DFT results

ZrSi4GeN8 (space group I-4) by PET-MAD-S 1.6 (machine-learned potential) -> heat of formation -1.0 eV per atom
trigonal Cd$_{2}$AsCl (space group P3m1) by GGA-PBE (remark: doubtful) -> shear modulus (VRH average) 5.47 GPa, Young's modulus E in the Hill approximation 15.25 GPa, c$_{11}$ 48.58 GPa, c$_{12}$ 41.11 GPa, c$_{13}$ 11.54 GPa, c$_{33}$ 23.73 GPa
monoclinic ZrSnS$_{4}$ (space group P2/m) by r2SCANh -> computed band gap 0.5 eV
Co (space group Fm-3m) by DFT-LDA -> density of states N(E) averaged over approximately E$_{F}$ ± 0.4 eV 1.295 states/eV per atom, spin polarization near the Fermi level -38.09 %, largest single-site spin moment (m$_{max}$) 1.571 μ_B, shear modulus (VRH average) 122.7 GPa, Young's modulus E in the Hill approximation 319.9 GPa, c$_{11}$ 370.0 GPa [measured: Young's modulus = 199.7 GPa (β (fcc), 298 K), C11 = 225 GPa (298 K); Co (P63/mmc): shear modulus = 77.5 GPa (0 K); Co (cubic close-packed (fcc), nanocrystalline, Fm-3m): ordered moment = 1.8 μB (film, 21.6 nm, for Co, 300 K, SQUID magnetometry)]
(11$\bar{2}$0) hexagonal WSiC$_{2}$ surface (space group P6$_{3}$mc), thickness t = 6.2 Å by PET-MAD-S 1.6 (machine-learned potential) -> surface formation energy 2.3 J/m^2
trigonal CdZn$_{3}$O$_{4}$ (space group P3m1) by DFT-LDA -> a 3.247 Å, cell length c 10.78 Å
wurtzite GaAs (space group P6$_{3}$mc) by GGA-PBEsol -> a 4.010 Å, cell length c 6.609 Å, crystal density 5.218 g/cm^3, average distance from each atom to its closest neighbor 2.461 Å, separation of the closest pair of atoms 2.461 Å [measured: a = 3.989, c = 6.564 Å (powder); GaAs (cubic, F-43m): density = 5.32 g/cm³ (298 K)]
monoclinic W$_{3}$MoSe$_{7}$Te (space group Cm), neutral Se vacancy (site 3 of 7), 24-atom supercell, elemental reference states by PET-OMat-S (machine-learned potential) (remark: doubtful: it includes the strain energy of another functional's geometry) -> energy of formation 3.3 eV
orthorhombic NiGe (space group Pnma), (100) surface, 8.1 Å film by r²SCAN -> density of states N(E) averaged over approximately E$_{F}$ ± 0.2 eV 0.556 states/eV per atom
(100) tetragonal Si$_{3}$GeSn$_{2}$ surface (space group I$\bar{4}$m2), 4.1 Å thick hydrogen-passivated film by PW91 -> computed band gap 1.5 eV
In2S3 (space group R-3c), (0001) surface, 6.0 Å film by GGA-PBE -> CBM depth below vacuum 4.7 eV
PtHg2GaPb2 (space group R-3m) by SevenNet-0 (machine-learned potential) (remark: doubtful: it relaxed to a cell whose proportions differ from the given one's by over 8%; without LO-TO splitting) -> highest optical phonon frequency at Γ 108 cm-1
orthorhombic Mg$_{2}$Cd$_{3}$Hg$_{3}$Se$_{8}$ (space group P222), neutral Se self-interstitial, 32-atom supercell by r²SCAN -> computed largest energy gap near the Fermi level 0.629 eV, computed HOMO-LUMO energy gap ΔE$_{HL}$ 0.629 eV
CuBiSCl2 (space group Cmcm), (100) surface, 8.0 Å film by HSEsol -> CBM depth below vacuum 4.4 eV
triclinic GeSiN$_{2}$O (space group P1) by PBE0@PBE -> computed largest energy gap near the Fermi level 6.245 eV, computed HOMO-LUMO energy gap ΔE$_{HL}$ 6.245 eV
orthorhombic GeS, 2D sheet, 1L by DFT-LDA -> CBM depth below vacuum 3.6 eV [measured: GeS (Pnma): electron affinity = 4.11 eV (photoemission ionisation energy minus band gap)]
orthorhombic KRbSr$_{2}$Cl$_{6}$ (space group Cmmm) by GGA-PBE -> θ$_{D}$^el 196.2 K
tetragonal Hf$_{4}$ZrN$_{5}$ (space group I4/mmm), O-on-N substitution (next to 2 Hf and 4 Zr), 20% O doping by DFT-LDA -> density of states N(E) averaged over approximately E$_{F}$ ± 0.4 eV 0.319 states/eV per atom
La2YSe3 (space group Immm) by GGA-PBEsol -> density of states N(E) averaged over approximately E$_{F}$ ± 0.4 eV 0.552 states/eV per atom, isotropically averaged Drude plasma energy 5.360 eV, direction-averaged resistivity scaling figure of merit (ρ$_{0λ}$) 12.29 10⁻¹⁶ Ω m², energy of mixing ΔE$_{mix}$ (reference states: LaSe and YSe, both in space group Fm$\bar{3}$m) 10.03 meV per atom
(010) orthorhombic Pb$_{2}$ZrTiO$_{6}$ surface (space group Amm2), thickness t = 4.0 Å by BLYP -> VBM depth below vacuum 4.5 eV
(11$\bar{2}$0) rhombohedral TlSbPBr surface (space group R3m), thickness t = 4.0 Å by GGA-PBEsol -> CBM depth below vacuum 3.6 eV
andalusite (Al$_{2}$SiO$_{5}$), Ge-on-Al substitution (6-fold site), 1 out of 8 by GGA-PBEsol -> ΔE$_{sub}$ 5.6 eV
orthorhombic ScTaB$_{2}$ (space group Pmn2$_{1}$) by PET-MAD-S 1.6 (machine-learned potential) -> volume 12 Å3/atom
Al$_{6}$Te$_{2}$SSe$_{3}$, 2D sheet by PBEsol+D3(BJ) (remark: doubtful) -> CBM depth below vacuum 3.4 eV
(11$\bar{2}$0) rhombohedral InGaN$_{2}$ surface (space group R3m), thickness t = 8.5 Å by vdW-DF-cx (remark: doubtful: it includes the strain energy of another functional's geometry) -> surface formation energy 1.6 J/m^2
Ti3MoSe4Te4 (space group P3m1) by rev-vdW-DF2 -> density of states N(E) averaged over approximately E$_{F}$ ± 0.4 eV 0.559 states/eV per atom
orthorhombic HfZr$_{3}$CN$_{3}$ (space group Pmmm), neutral antisite Hf on the Zr sublattice (site 1 of 2), 32-atom supercell by r²SCAN -> mean radial displacement of the defect's first coordination shell (positive outward) -0.025 Å, displacement d$_{max}$ of the most displaced host atom 0.027 Å
(010) monoclinic Y$_{2}$ScInN$_{4}$ surface (space group Cm), thickness t = 5.1 Å by GGA-PBE -> computed band gap 0.0 eV
trigonal MnSe (space group P$\bar{3}$m1), neutral O interstitial defect, 36-atom cell, Se-rich growth conditions by LAK (remark: doubtful: it includes the strain energy of another functional's geometry) -> energy of formation 0.5 eV
InAl2GaO6 (space group R3) by HSE -> computed band gap 4.6 eV
(001) rock-salt HfC surface (space group Fm$\bar{3}$m), thickness t = 6.9 Å by DFT-LDA (remark: doubtful: it includes the strain energy of another functional's geometry) -> surface formation energy 2.2 J/m^2 [measured: HfC (phase not stated): mean surface energy = 2.13 J/m² (1723 K, multiphase equilibrium)]
CuAlSe2 (space group Amm2), sheet, 2 layers by rev-vdW-DF2 -> cleavage energy 0.3 J/m^2